First-principles data

titanium(IV) oxide-II (Pbcn, no. 60), Ir on the Ti site, 1 in 8 / HISS (remark: doubtful) / theoretical widest gap in the density of states around E_F 2.414 eV [measured: TiO2 (Pbcn): optical gap = 3.18 eV (nanostructure, roughly, taken as an indirect gap, at an unstated temperature, by EELS and diffuse reflectance, on a nanocrystalline powder)]
monoclinic Rb4Au2O (C2/m, no. 12) / SevenNet-l3i5 (machine-learned potential) (remark: without LO-TO splitting) / highest optical phonon frequency at Γ 237 1/cm